Simulation summary

| Crystal | Symmetry | Theory | Result | expt. |
|---|---|---|---|---|
| CrNi2Pd | P4/mmm | DFT (r2SCAN) | imaginary part of the interband dielectric function at 3 eV 15; imaginary part of the interband dielectric function at 5 eV 6.2 | - |
| rhombohedral AgSeS | R3m | DFT (r2SCAN) | DOS(E_F) 0.46 per eV per atom | - |
| orthorhombic Ti₂NbMo₃ | Imma | DFT (r2SCAN) | average Bader volume of Ti 10.5 Å³; average Bader volume of Nb 15.2 Å³; average Bader volume of Mo 20.0 Å³ | - |
| monoclinic K₂MoH₇ | C2/c | DFT (r2SCAN) | calculated energy band gap 0.92 eV | - |
| rhombohedral Zr₂AgZn₁₆ | R3m | DFT (r2SCAN) | R(450 nm) 53 %; R(550 nm) 50 %; R(633 nm) 54 %; R(650 nm) 54 % | - |
| tetragonal Ti₅Fe₄Cu | P4/mmm | DFT (r2SCAN) | heat of formation -0.19 eV atom⁻¹ | - |
| monoclinic Zr₂Mn₃Ge | C2/m | DFT (r2SCAN) | maximum ρλ over the transport axes 16.8 ×10⁻¹⁶ Ω m²; current spin polarisation P 20 % | - |
| tetragonal Ba₂Eu₂Cu₂Ti₂O₁₁ | P4/mmm | r²SCAN+U | volume 12.6 A^3/atom | volume 12.52 Å³/atom (diffraction) |
| half-Heusler TiPtGe | F-43m | DFT (r2SCAN) | 4p-projected electron count per Ge site in the occupied bands 3.2; DOS-weighted average of E − E_VBM over occupied Ge 4p states -3.05 eV | - |
| orthorhombic La₂Pd₉In | Cmmm | DFT (r2SCAN) | imaginary part of the interband dielectric function at 3 eV 12; imaginary part of the interband dielectric function at 5 eV 6.5 | - |
| monoclinic PtCu₄Si | C2/m | DFT (r2SCAN) | imaginary part of the interband dielectric function at 3 eV 9.4; imaginary part of the interband dielectric function at 5 eV 7.0 | - |
| orthorhombic Sc₃Sb | Pmmn | DFT (r2SCAN) | ω_p 2.51 eV; v_F,rms 3.04 ×10⁵ m/s; ρλ 24.6 ×10⁻¹⁶ Ω m²; lowest plasma frequency ω_p 1.55 eV; maximum plasma frequency 3.66 eV; product of bulk resistivity and mean free path (ρ_0λ) along the optimal axis 11.6 ×10⁻¹⁶ Ω m² | - |